First-principles data

* Ir3MnV2 (P4/mmm, no. 123): HSE calculated band gap 0.00 eV
* EuInLaZn3 (P3m1, no. 156): HSE calculated band gap 0.00 eV
* Au3SSe3V (R3m, no. 160): GGA-PBEsol calculated band gap 0.52 eV
* NiPd8RuV2 (C2/m, no. 12), uniaxial strain ∥ [010]: +2.4%, transverse dimensions constant: HISS calculated band gap 0.00 eV
* IrO4W (I41md, no. 109): optB86b-vdW calculated band gap 0.00 eV
* Se3Ti (P21/m, no. 11): HSE12 calculated band gap 0.73 eV
* ZnAl2Se4 (P-42m), +1.5% uniaxial strain along [110], other dimensions held: HISS calculated band gap 3.44 eV [experiment: ZnAl2Se4 (I-4): band gap 3.52 eV (at 13 K, by optical spectroscopy, on a single crystal)]
* LuCu2O4 (I41/a): HSE calculated band gap 0.00 eV
* AgAl2ITe3 (Cm, no. 8): HSE calculated band gap 2.06 eV
* CrPd2Zn (Fmmm, no. 69): HSE calculated band gap 0.00 eV
* Ga2GeN4Zn (I-42m, no. 121): HSE calculated band gap 2.99 eV [experiment: Ga2GeN4Zn (alloy, P63mc): band gap 3.02 eV]
* wurtzite InAs (P63mc): HSE calculated band gap 0.45 eV [experiment: InAs (wurtzite, P63mc): band gap 0.44 eV (nanostructure, 300 K, polarized photocurrent spectroscopy)]